TiWC (space group P3m1) / DFT (PBE) / volume: 12.6 Å3/atom
fluorite-type CoSi₂ / optB88-vdW (remark: without LO-TO splitting) / highest optical phonon frequency at Γ: 321 cm-1
orthorhombic ZrFe₂SrO₆ (space group No. 44), (001) in-plane biaxial strain of -0.5% / DFT (PBEsol) / net spin moment: 0.59 μB per atom
monoclinic CuLaS₂ (space group No. 14) / SevenNet-0 (machine-learned potential) / volume: 20.8 Å3/atom; vs measured: volume = 20.70 Å³/atom (diffraction)
cubic ordered Si₀.₆₂₅Ge₀.₃₇₅ (space group No. 215), pressurized to 0.5 GPa / PBE+D2 / calculated smallest direct gap: 0.443 eV
rhombohedral Ga₇PSb₆ (space group No. 160) / PET-OMat-S (machine-learned potential) / compression modulus: 46 GPa
cubic AlLaO₃, (001) plane strained biaxially by +2.4%, remaining dimensions unchanged / HSE06@PBE / calculated smallest direct gap: 5.120 eV; vs measured: unstrained AlLaO3 (perovskite, R-3c): band gap = 5.6 eV
rhombohedral Ga₂ThC (space group No. 166) / vdW-DF-cx (remark: doubtful: it includes the strain energy of another functional's geometry) / heat of formation: 0.11 eV per atom
orthorhombic PtTiSi (space group No. 62), (100) in-plane biaxial strain of +1.2% / DFT (r2SCAN) / total energy per atom referenced to zero strain: 4.488 meV per atom / average in-plane stress (σxx + σyy)/2 (tensile > 0): 4.191 GPa
Pd (space group Fm-3m) / optB88-vdW / volume: 15.4 Å3/atom; vs measured: volume = 14.75 Å³/atom (diffraction)
trigonal LiPO₂ (space group No. 156) / r2SCAN+D3(BJ) / calculated smallest direct gap: 2.558 eV
monoclinic ordered Mg₀.₅Cd₀.₂₅Zn₀.₂₅O (space group No. 8) / DFT (PBE) / heat of formation: -1.89 eV per atom
monoclinic NiRu₂ (space group No. 12), (001) in-plane biaxial strain of -0.5% / MACE-MPA-0 (machine-learned potential) / volume: 12.9 Å3/atom
monoclinic CrTi₂N₃ (space group No. 12), [010], [001] shear strain component = +3% / DFT (PBEsol) / net spin moment: 0.21 μB per atom
monoclinic Ge₂OF₂ (space group No. 12), (001) in-plane biaxial strain of -0.5% / HSE06@PBE / calculated smallest direct gap: 4.292 eV
orthorhombic Co₁₂NbTi₃ (space group No. 65), pressurized to 10 GPa / LAK / density of states within about 0.4 eV of the Fermi energy: 0.827 states/eV per atom